First-principles data

compound & space group & case & method & cell volume per atom [Å³/atom] & measured \\
\hline
Li$_{2}$NiSi & F$\bar{4}$3m, cubic & - & r2SCAN meta-GGA & 11.4 & - \\
inverse spinel Zn$_{2}$SnO$_{4}$ & Imma, orthorhombic & - & r²SCANh & 11.5 & - \\
Ag$_{16}$Ge$_{7}$RuO$_{24}$ & P1, triclinic & - & HSE06 hybrid DFT & 14.8 & - \\
BiMn$_{2}$O$_{6}$ & P$\bar{3}$1m, trigonal & - & r²SCAN+rVV10 & 11.0 & - \\
CsGaTe$_{2}$ & I$\bar{4}$2d, tetragonal & treated as non-magnetic & r2SCAN meta-GGA & 40.1 & CsGaTe2 (C2/c): volume 38.40 Å³/atom (diffraction) \\
Fe$_{3}$(PO$_{4}$)$_{2}$(OH)$_{3}$ & Pbcn, orthorhombic & - & r²SCAN+U & 9.9 & volume 9.81 Å³/atom (diffraction) \\
RhSbSe & P2$_{1}$3, cubic & - & r²SCAN+rVV10 & 19.9 & - \\
1T-MoS2 & P-3m1 & - & r²SCAN+D4 & 18.0 & MoS2 (R3m): volume 17.68 Å³/atom (diffraction) \\
CsSn$_{2}$Br$_{5}$ & I4/mcm, tetragonal & - & r²SCAN+rVV10 & 33.8 & volume 34.36 Å³/atom (diffraction) \\
TaRu$_{3}$Si$_{2}$ & P4/mmm, tetragonal & - & r2SCAN meta-GGA & 13.4 & - \\
Mg$_{8}$Al$_{15}$OsO$_{32}$ & R$\bar{3}$m, rhombohedral & - & r2SCAN meta-GGA & 9.6 & - \\
Sc$_{2}$Ir$_{3}$Al & Cmmm, orthorhombic & - & r2SCAN meta-GGA & 15.5 & - \\
Ni$_{4}$InSb & P$\bar{6}$m2, hexagonal & - & r2SCAN meta-GGA & 13.6 & - \\
CdAs$_{2}$ & I4$_{1}$22, tetragonal & - & HSE06 hybrid DFT & 25.5 & - \\
Cr$_{8}$Hf$_{7}$VF$_{48}$ & I4/mmm, tetragonal & - & r²SCAN+U & 16.8 & - \\
FePO$_{4}$-II & - & - & HSE06 hybrid DFT & 10.9 & FePO4 (P3121): volume 13.73 Å³/atom (diffraction) \\
NaSn$_{2}$Te$_{3}$ & Pnma, orthorhombic & - & r²SCAN+rVV10 & 31.0 & - \\
K$_{6}$HgS$_{4}$ & P6$_{3}$mc, hexagonal & - & r²SCAN+rVV10 & 29.6 & volume 29.95 Å³/atom (diffraction) \\
Ga$_{7}$Re(BF$_{4}$)$_{8}$ & P1, triclinic & - & HSEsol & 15.5 & - \\
CuZn$_{2}$AlTe$_{4}$ & I$\bar{4}$2m, tetragonal & - & HSE06+D3 & 26.9 & - \\
Ge$_{2}$Te$_{3}$ & C2/m, monoclinic & - & r²SCAN+rVV10 & 35.3 & - \\
Y$_{4}$Te$_{3}$ & Cmmm, orthorhombic & - & r2SCAN meta-GGA & 31.1 & - \\
Nd$_{2}$ScSi$_{2}$ & P4/mbm, tetragonal & - & r2SCAN meta-GGA & 24.2 & - \\
Li$_{6}$Mn$_{9}$O$_{20}$ & P$\bar{1}$, triclinic & - & r²SCAN+U & 9.8 & - \\
Rb$_{2}$NpF$_{6}$ & Cmcm, orthorhombic & - & r2SCAN meta-GGA & 17.4 & - \\
MoAs2O7 & P21/c & - & r²SCAN+D4 & 14.1 & volume 14.08 Å³/atom (293 K, diffraction) \\
Sr$_{2}$NdBiO$_{6}$ & P2$_{1}$/c, monoclinic & - & r2SCAN meta-GGA & 15.6 & volume 15.40 Å³/atom (diffraction) \\
CaPd4Sn2 & P42/mnm & - & r2SCAN meta-GGA & 19.5 & - \\
Cd$_{11}$V(CN$_{2}$)$_{12}$ & C2/m, monoclinic & - & B3LYP & 13.6 & - \\
TaSbO5 & C2/c & - & r2SCAN meta-GGA & 12.2 & - \\
Cs$_{8}$FeAu$_{8}$I$_{16}$Br$_{7}$ & P1, triclinic & - & r²SCAN+rVV10 & 38.3 & - \\
Gd$_{8}$Lu$_{7}$ScO$_{24}$ & P$\bar{1}$, triclinic & - & r2SCAN meta-GGA & 13.6 & - \\